Calculated properties

- CaLaSbO (space group #129): r²SCAN+rVV10 shear modulus 36 GPa, Young's modulus 92 GPa
- Cu2MgTe2 (space group #164): r²SCAN calculated band gap 0.59 eV
- Cu(N2)(AsF6) (space group Pnma), no spin: r²SCAN+rVV10 calculated band gap 2.78 eV
- Ru3Ge4As3 (space group #229): r²SCAN formation energy -0.24 eV per atom
- Bi2Ge2S5 (space group #164): G₀W₀@r²SCAN calculated band gap by G0W0 1.01 eV
- KZn2ScSe4 (space group #164): HSE06 formation energy -1.31 eV per atom
- MnSnO4 (space group #14): HSE06 calculated least direct gap 2.62 eV, calculated band gap with spin-orbit coupling 2.62 eV
- TlBa2F5 (space group #8): r²SCAN+rVV10 volume 20.6 Å³ per atom
- LiNiAlI6 (space group #146): r²SCAN density 4.71 g/cm³, energy above competing phases 45 meV/atom, cohesive energy 2.66 eV/atom
- Sr2CaF6 (space group I4/mmm): r²SCAN+U, scaled to measurement energy of Mn²⁺'s emission from r2SCAN+U 2.37 eV
- Ti4MoB2HTe (space group C2/m): r²SCAN bulk modulus 180 GPa
- Ca4La6IrPd39Al10(201) surface (space group #25): r²SCAN surface energy 1.51 J/m²
- PbAu7TcSb7F48 (space group P-1): r²SCAN+rVV10 bulk modulus 23 GPa
- TlBa3F9 (space group R-3m): r²SCAN net magnetic moment 0.00 μB per atom
- Zr6PtSb2 (space group #189): r²SCAN volume 22.0 Å³ per atom
- HfIr (space group #63): r²SCAN calculated band gap 0.00 eV
- CaHf8O17 (space group #146): HSE06 calculated band gap with spin-orbit coupling 6.13 eV
- Nb6Co3NiSi2 (space group #166): r²SCAN volume 14.4 Å³ per atom
- Re2Pd3 (space group #166): r²SCAN calculated band gap 0.00 eV
- Cu2CdSiTe2Se2 (space group #42): r²SCAN+rVV10 density 5.70 g/cm³, energy above competing phases 31 meV/atom, cohesive energy 3.40 eV/atom
- AgCu2AsS4 (space group I-42m): HSE06+D3 net magnetic moment 0.00 μB per atom
- Sc2Hf3Ge4 (space group #62): r²SCAN shear modulus 63 GPa, Young's modulus 159 GPa
- Nd3AcCu4O12 (space group #204): r²SCAN (remark: the crystal is unstable) energy to give off O2 -1.64 eV per molecule
- Sc2In2Hf2N3 (space group #164): r²SCAN formation energy -1.42 eV per atom
- Pb2YSbO6 (space group #5): r²SCAN volume 14.5 Å³ per atom [experiment: Pb2YSbO6 (C2/c): volume 14.33 Å³/atom (300 K, diffraction)]
- Tl4In2Cr3HfTi2Se16 (space group #5): r²SCAN (remark: the magnetic order is undecided) largest atomic moment 2.92 μB, magnetisation 0.00 T, size of the spin polarisation at Fermi level 0.00 %, lead of parallel spins over the best other order -7 meV per magnetic atom
- AcBr3 (space group #176): r²SCAN+rVV10 volume 33.3 Å³ per atom [experiment: volume 33.06 Å³/atom (diffraction)]
- Ti11Ge4N18 (space group #12): r²SCAN shear modulus 85 GPa, Young's modulus 204 GPa
- ordered W6PoSe5.5S5.5 (space group #157): r²SCAN electronic permittivity by r2SCAN 11.62
- Fe4N3 (space group #139): r²SCAN bulk modulus 215 GPa
- Ba3AcMnFeTi2O12 (space group I41/amd): r²SCAN density 6.87 g/cm³, energy above competing phases 17 meV/atom, cohesive energy 6.09 eV/atom
- Ba4MnIr4Cu (space group #10): r²SCAN largest atomic moment 3.76 μB, magnetisation 0.00 T, size of the spin polarisation at Fermi level 0.00 %, lead of parallel spins over the best other order -31 meV per magnetic atom